Calculated properties

crystal  space group  case  observed  method  remark  result
Sr₂HfRuO₆  I4/m  -  -  GGA-PBEsol  -  volume per atom 13 Å^3/atom
HfTiS₄  P3̄m1  +2% biaxial strain in the (0001) plane, other dimensions held  -  r²SCAN+D3(BJ)  without LO-TO splitting  highest phonon wavenumber at q = 0 (without LO–TO splitting) 348 cm⁻¹
TaMnRuAl  F4̄3m  -  -  DFT-LDA  -  net spin moment 0.2 Bohr magnetons per atom
Ga2AlPAs2  I-4m2  -  -  GGA-PBEsol  -  CBM effective mass 0.08 mₑ
PbSnSe₂  R3̄m  -  -  r²SCAN  -  volume per atom 28 Å^3/atom
Cu2CoMnO4  I-4m2  +1% biaxial strain in the (001) plane  -  MACE-MPA-0 (machine-learned potential)  doubtful: it relaxed to a cell whose proportions differ from the given one's by over 8%  volume per atom 11 Å^3/atom
TaNbN  Cm  +4.5% biaxial strain in the (001) plane  -  DFT-LDA  -  near-Fermi-level density of states (DOS, window half-width ≈ 0.2 eV) 0.422 states/eV per atom
tantalum arsenide  I4₁md  +1.6% biaxial strain in the (001) plane, other dimensions held  unstrained TaAs (non-centrosymmetric body-centred tetragonal, I41md): highest zone-centre phonon 260.9 cm⁻¹ (single crystal, 300 K, polarized Raman scattering)  GGA-PBEsol  without LO-TO splitting  highest phonon wavenumber at q = 0 (without LO–TO splitting) 249 cm⁻¹
L12 Pt₃Zn  Pm3̄m  -  -  PBE+rVV10L  -  near-Fermi-level density of states (DOS, window half-width ≈ 0.2 eV) 0.890 states/eV per atom; ⟨v_F⟩ 4.331 10⁵ m/s
Cs₂AgCrCl₆  P3̄m1  +1% uniaxial strain along [11-20]  -  GGA-PBE  -  volume per atom 32 Å^3/atom
YBi2O4Cl  P4/mmm  -  -  MACE-MPA-0 (machine-learned potential)  -  c44 9.89 GPa; polycrystalline Poisson's ratio ν (Hill average) 0.324; longitudinal sound velocity v_l (polycrystalline) 3.770 km s⁻¹; polycrystalline shear wave velocity 1.926 km s⁻¹; θ_D from the mean sound velocity 248.1 K
HgBe₅Te₆  Cm  -  -  r²SCAN  -  mass density 5.707 g/cm3; average distance from each atom to its closest neighbor 2.476 Å; a-axis length 7.113 Å; lattice parameter b 12.33 Å; cell parameter along the c axis 7.110 Å; angle β between the conventional lattice vectors a and c 109.4 °
half-Heusler titanium cobalt antimonide  -  +1.2% uniaxial strain along [110]  -  LAK  -  energy relative to the unstrained structure 1.538 meV atom⁻¹; uniaxial stress (tension positive) 2.444 GPa
W₂S₃Se  -  sheet, +1.5% uniaxial strain along a shortest lattice vector, other dimensions held  -  r²SCAN  -  theoretical smallest direct gap 1.892 eV
Si₂GeSn  P4̄m2  -  -  HSE  -  theoretical E_g 0.8 eV
CaMgCl₄  C2/m  -1% uniaxial strain along [010]  -  PBE+D3(BJ)  -  volume per atom 25 Å^3/atom
TaSi₃C₄  P3m1  -  -  GGA-PBE  -  volume per atom 11 Å^3/atom
Hf₃O  R3̄c  -  -  GGA-PBE  -  formation energy per atom -1.3 eV atom⁻¹
Ag₂HgSiO₄  Pc  +0.8% uniaxial strain along [010]  -  SevenNet-l3i5 (machine-learned potential)  -  volume per atom 15 Å^3/atom
Ga3AlIn2N6  P31m  -  -  DFT-LDA  -  m_h* (harmonic average over directions) 0.395 mₑ
Si₂SbAsTe₅  P3m1  P3m1 order with 10% unlike pairs  -  r²SCAN  doubtful: it includes the strain energy of another functional's geometry  total energy minus that of the P3m1 configuration in which 20% of pairs are unlike 12.03 meV atom⁻¹
hexagonal diamond silicon  -  -  highest zone-centre phonon 516 cm⁻¹ (4-layer polytype, powder, Raman at room temperature)  GGA-PBEsol  without LO-TO splitting  highest phonon wavenumber at q = 0 (without LO–TO splitting) 503 cm⁻¹
SrPbSn2O6  I-42m  -  -  vdW-DF2  -  m_h* (harmonic average over directions) 1.504 mₑ
WMoS₂Se₂  P6̄m2  +3% biaxial strain in the (0001) plane  -  PBE+D3(BJ)  -  energy relative to the unstrained structure 24.79 meV atom⁻¹; direction-averaged in-plane stress σ_ip (positive for tension) 6.943 GPa